Calculated properties

ZnLuGaSeTe3 (space group P1)
functional: SevenNet-l3i5 (machine-learned potential)
volume: 33 Å³ per atom

MgCdZnSe3 (space group Imm2)
functional: PET-OMat-S (machine-learned potential)
volume: 27 Å³ per atom

In4Al3N7 (space group Imm2)
functional: GGA-PBEsol
volume: 13 Å³ per atom

YZr2Ni9 (space group R-3m)
functional: SevenNet-l3i5 (machine-learned potential)
volume: 14 Å³ per atom

Ca2PtO4 (space group Pbam)
functional: r²SCAN
volume: 13 Å³ per atom

RbTlAu2I4 (space group I222)
functional: GGA-PBEsol
volume: 38 Å³ per atom

CdSn2S3 (space group I4/mmm)
functional: r2SCAN+rVV10
volume: 23 Å³ per atom

elemental tantalum (Ta) (space group Fd-3m)
functional: OFR2
volume: 18 Å³ per atom
observed: Ta (P-421m): volume = 18.44 Å³/atom (295 K, diffraction)

Ba4Mg5La (space group P4/mmm)
functional: r²SCAN
volume: 40 Å³ per atom

Tl2ReCl2Br4 (space group C2/m)
functional: HSE
remark: not the ground state
volume: 31 Å³ per atom

Rb2AuBr4 (space group P4/mmm)
functional: vdW-DF3-opt1
volume: 35 Å³ per atom

pyrite-type SnN2
functional: HSE
volume: 11 Å³ per atom

ordered Zr0.5Ti0.5PdCuAl (space group P-4m2)
functional: PET-MAD-S 1.6 (machine-learned potential)
volume: 15 Å³ per atom

YZr2Zn9 (space group R-3m)
functional: GGA-PBEsol
volume: 16 Å³ per atom

Fe2Co5Ni5 (space group C2/m)
functional: PET-OMat-S (machine-learned potential)
volume: 11 Å³ per atom

Mg2Y2AgAu3 (space group I4mm)
functional: GGA-PBEsol
volume: 20 Å³ per atom